Calculated properties

DFT-HSE06 run on ZnHg₂S₃ (P3m1) finished: computed direct gap Eg,dir = 0.951 eV
vdW-DF-cx run on WMoS2Se2 (Pm), +3% biaxial strain in the (001) plane, other dimensions held finished: orientationally averaged effective hole mass (harmonic average) = 0.672 m_e
PET-MAD-S 1.6 (machine-learned potential) run on B₁₃N₂ (R3̄m), at 4 GPa finished: volume = 7.0 Å^3/atom [experiment: B13N2 (R-3m) at ambient pressure: volume 7.00 Å³/atom (297 K, diffraction)]
DFT (LDA) run on ZnCd₂S₂Se (P3m1), +0.75% biaxial strain in the (0001) plane finished: orientationally averaged effective hole mass (harmonic average) = 0.241 m_e
DFT-PBEsol run on InAgLa₂Sb₄ (P4̄m2), at 1.5 GPa finished: N(E) within ~0.2 eV of EF = 0.454 states/eV per atom
DFT-PBE run on Al₅InSb₆ (P31m) finished: length of lattice vector a = 7.686 Å, c lattice constant = 7.307 Å, volumetric mass density = 4.355 g/cm³, average nearest-neighbor distance = 2.708 Å, minimum first-shell coordination distance d_min of Al = 2.680 Å, maximum first-shell bond length around aluminum = 2.713 Å
DFT-PBE run on HfSn₃O₈ (R3̄) finished: volumetric mass density = 7.933 g/cm³, average nearest-neighbor distance = 2.106 Å, length of lattice vector a = 7.391 Å, c lattice constant = 8.796 Å, avg. NN distance at the Hf site (6 neighbors) = 2.126 Å
rev-vdW-DF2 run on ReCl6 (R-3), -3% uniaxial strain along [0001] finished: N(E) within ~0.2 eV of EF = 0.610 states/eV per atom, degree of spin polarisation around EF = 67.67 %, largest on-site spin moment = 0.774 Bohr magnetons, E(ε) − E(0) = 3.130 meV per atom, σ (uniaxial, tension positive) = -1.302 GPa
DFT-PBEsol run on V2Se5 (I4/mmm), at 6 GPa finished: volumetric mass density = 5.135 g/cm³, average nearest-neighbor distance = 2.273 Å, minimum first-shell coordination distance d_min of Se = 2.169 Å, maximum first-shell bond length around selenium = 2.351 Å, volume change = -31.39 %
DFT-PBE run on hafnium(IV) silicate (Cmmm) finished: computed direct gap Eg,dir = 1.940 eV
PBE+U run on V₃NdKO₈ (R3̄) finished: length of lattice vector a = 6.497 Å, c lattice constant = 30.62 Å
DFT-r2SCAN run on NbTa₃O₁₀ (Pm), +0.8% biaxial strain in the (001) plane finished: computed electronic band gap = 2.55 eV
DFT-PBEsol run on molybdenum(IV) oxide, free-standing 2D crystal, +1% biaxial strain in its plane finished: ionization energy = 6.54 eV
DFT-PBE run on rock-salt yttrium monoantimonide (Fm3̄m) (remark: without LO-TO splitting) finished: highest-frequency Γ mode without LO–TO splitting = 159 1/cm
SevenNet-l3i5 (machine-learned potential) run on 2H-aluminium nitride, -2.4% biaxial strain in the (0001) plane, other dimensions held finished: E(ε) − E(0) = 20.42 meV per atom, average in-plane normal stress (+ tensile, − compressive) = -13.51 GPa
PBE+D3(BJ) run on SiC₃ (Pmm2) finished: volume = 10.9 Å^3/atom